Computed values

Q: What does PBE+U give for MgCr4O7 [C2/c]?
A: The largest spin moment on one atom is 3.010 μB.

Task: estimate the LDA result for FePtNi2 [Fm-3m] (remark: doubtful: a missing or small moment may come from starting with too little spin, or none).
Answer: energy of formation 0.16 eV per atom

Task: estimate the PET-OMat-S (machine-learned potential) result for RuIrGeSi [P21].
Answer: energy of formation -0.39 eV per atom

Q: What does MACE-MPA-0 (machine-learned potential) give for As4O4SeTe [C2/m]?
A: The lowest optical phonon at the zone centre (negative if imaginary) is -210.3 cm⁻¹.

Q: What does PBE give for PrAuPb [P63/mmc] (lattice fixed to that of PrAuSn)?
A: The calculated band gap is 0.00 eV.

Q: What does PBEsol give for TaNbCo4 [P-6m2] (+1.2% (0001) biaxial strain) (remark: doubtful)?
A: The largest spin moment on one atom is 1.004 μB and the mean in-plane stress, positive in tension is 5.110 GPa.

Task: estimate the PBEsol result for Y2BiO2 [I4/mmm] (-0.75% (001) biaxial strain) (remark: doubtful).
Answer: density of states within about 0.2 eV of the Fermi level 0.116 states/eV per atom

Task: estimate the PBE result for delta-WN (-3% (0001) biaxial strain).
Answer: density of states within about 0.2 eV of the Fermi level 0.511 states/eV per atom, mean Fermi velocity 7.299 10⁵ m/s, energy relative to the unstrained cell 40.33 meV/atom and mean in-plane stress, positive in tension -22.05 GPa

Task: estimate the HSE06@PBE result for InS [C2/m].
Answer: calculated smallest direct gap 2.103 eV
As measured, InS (orthorhombic, Pnnm) has a smallest direct gap of 2.58 eV (single crystal, 10 K, optical absorption).

Task: estimate the LDA result for a 2D slab of Ga4SeS3 (uniaxially strained in-plane by +0.8%, normal to a shortest lattice vector) (remark: doubtful).
Answer: hole mass (harmonic mean over directions) 3.434 m_e

Task: estimate the PBE result for hexagonal MoSi2.
Answer: lattice constant a 4.613 Å, lattice constant c 6.609 Å, density 6.221 g/cm³ and mean distance to the nearest neighbour 2.569 Å
Measurements on it find a = 4.642 Å (CrSi2 type (C40), high-temperature) and a density of 6.29 g/cm³ (C40, hexagonal, X-ray).

Q: What does PBE give for LaScSi [I4/mmm]?
A: The density of states within about 0.2 eV of the Fermi level is 1.280 states/eV per atom.

Q: What does PBEsol give for Ta [Fm-3m]?
A: The volume is 18.2 Å³ per atom.
As measured, Ta (P-421m) has a volume of 18.41 Å³/atom (diffraction).

Task: estimate the PBE result for TmCuAs2 [P4/nmm] (remark: not the ground state).
Answer: density of states within about 0.2 eV of the Fermi level 1.874 states/eV per atom, spin polarisation near the Fermi level -78.90 % and largest spin moment on one atom 1.446 μB

Task: estimate the PBE+D3(BJ) result for W2TiMoSe8 [Pmm2] (P = 1 GPa).
Answer: calculated band gap 0.00 eV

Q: What does r²SCAN give for Cs2Pd2PtS4 [Fmmm] (remark: doubtful)?
A: The mean electron mass is 1.43 electron masses.